In experiments on SbTeI (C2/m), the volume is 34.63 Å³/atom (diffraction). SbTeI (C2/m) was studied in RPBE (remark: it relaxed far from the starting structure), where its volume per atom equals 51.5 Å^3/atom.

Experiment gives AlN (P63mc) a C33 of 395 GPa (wurtzite), a C44 of 125 GPa and a C66 of 135 GPa (wurtzite, 300 K, from (C11-C12)/2). wurtzite AlN (P63mc) was studied in AM05, where its elastic stiffness coefficient c33 equals 352 GPa, its elastic stiffness coefficient c44 equals 112 GPa and its elastic stiffness coefficient c66 equals 122 GPa.

Experimentally, Ca3Cr2Si3O12 (Ia-3d) has a = 11.999 Å (garnet, 299 K, X-ray diffraction). Ca₃Cr₂Si₃O₁₂ garnet was studied in DFT-LDA, where its cell parameter a equals 11.836 Å.

Within DFT-LDA, cubanite (CuFe₂S₃) (remark: it relaxed far from the starting structure) is found to have a modulus of elasticity in shear (isotropic) of 35.1 GPa, a Young's modulus of a randomly oriented polycrystal of 95.4 GPa, an isotropic Poisson's ratio of 0.359, an elastic stiffness coefficient c11 of 188 GPa, an elastic stiffness coefficient c12 of 64.5 GPa and an elastic stiffness coefficient c13 of 84.9 GPa.

Experimentally, Nb4AlC3 (P63/mmc) has a shear modulus of 127 GPa (413 MAX phase), a Young's modulus of 306 GPa (413 MAX phase) and a Poisson's ratio of 0.2 (413 MAX phase). Within PBE0, Nb₄AlC₃ MAX phase is found to have a modulus of elasticity in shear (isotropic) of 165 GPa, a Young's modulus of a randomly oriented polycrystal of 403 GPa, an isotropic Poisson's ratio of 0.218, an elastic stiffness coefficient c11 of 474 GPa, an elastic stiffness coefficient c12 of 127 GPa and an elastic stiffness coefficient c13 of 147 GPa.

Measurements on ZnSe (F-43m) find a zone-centre LO phonon of 250 cm⁻¹ (zincblende, 298 K). zinc-blende ZnSe (F-43m) was studied in r²SCAN+rVV10, where its highest Γ-point phonon frequency including LO-TO splitting equals 252 1/cm and its wavenumber of the LO mode at the zone centre equals 252 1/cm.

As measured, Mg2Sn (Fm-3m) has a bulk modulus of 41.66 GPa (298 K, adiabatic). Within rev-vdW-DF2, antifluorite Mg₂Sn is found to have a bulk modulus of 42 GPa.

When BiO(IO3) (Pca21) is measured, the optical gap is 3.2 eV (powder, indirect, hydrothermal 24 h, 30 nm crystallites, diffuse reflectance Tauc plot). BiO(IO₃) (Pca2₁) (on the r2SCAN+rVV10 structure) was studied in HSE, where its calculated bandgap energy equals 3.53 eV.

Within revPBE+D3, La4Ni3O10 (Cmce) is found to have a formation energy from the elements of -2.34 eV/atom.

When TiTe2 (P-3m1) is measured, the band gap is 0 eV (metallic, no gap). Within r²SCAN with its own U and V, 1T-TiTe₂ (on the r2SCAN+rVV10 structure) is found to have a calculated bandgap energy of 0.16 eV.

TlInP₂Se₆ (P-1) (on the r2SCAN+rVV10 structure) was studied in B3LYP (remark: it relaxed far from the starting structure), where its calculated bandgap energy equals 2.49 eV.

Within r²SCANh, Ga₄SnSe₇ (Pc) is found to have a formation energy from the elements of -0.71 eV/atom.